Zn7Se2Te5 (R3m) (-2.4% biaxial strain in the (0001) plane) was studied in PBE, where its calculated energy band gap equals 0.50 eV.
Within GLLB-SC, ordered Ge$_{0.5}$Si$_{0.5}$C (#156) (on the lattice of SnSiC2) is found to have a calculated energy band gap of 2.57 eV.
Within PBE0@PBE, C1 O8 Si3 (#5) (-1.5% biaxial strain in the (001) plane) is found to have a calculated energy band gap of 8.74 eV.
Ag2 Sb1 (#129) was studied in PBEsol, where its calculated energy band gap equals 0.00 eV.
ordered Mo$_{0.25}$W$_{0.75}$ (#10) (on the lattice of TaW3) was studied in r2SCAN+rVV10, where its calculated energy band gap equals 0.00 eV.
Within HSE06@PBE, cubic SrF$_{2}$ (-0.8% biaxial strain in the (110) plane) is found to have a calculated energy band gap of 9.13 eV.
Ag3 Al5 Cu4 (#35) (at 20 GPa) was studied in PBEsol, where its calculated energy band gap equals 0.00 eV.
thiospinel CuIr2S4 (Fd-3m) (-3% biaxial strain in the (001) plane) was studied in PBEsol, where its calculated energy band gap equals 0.00 eV. When unstrained CuIr2S4 (triclinic charge-ordered low-temperature phase, P-1) is measured, the band gap is 0.15 eV (single crystal, infrared reflectance).
Hf1 O6 Sn1 Sr2 (#225) was studied in HSE06, where its calculated energy band gap equals 5.75 eV.
Mn1 Ni1 (#166) (on the lattice of RuNi) was studied in PBEsol, where its calculated energy band gap equals 0.00 eV. As measured, unstrained Mn1 Ni1 (L1_0, P4/mmm) has a band gap of 0 eV (a metal, no gap).
Within GW (G0W0@LDA), fluorite CdF$_{2}$ (+2.4% biaxial strain in the (111) plane, other dimensions held) is found to have a calculated energy band gap of 5.37 eV. In experiments on unstrained CdF2 (cubic fluorite, Fm-3m), the band gap is 8.0 eV.
A 2D slab of Mo1 Se6 W2 was studied in PBEsol, where its calculated energy band gap equals 1.62 eV.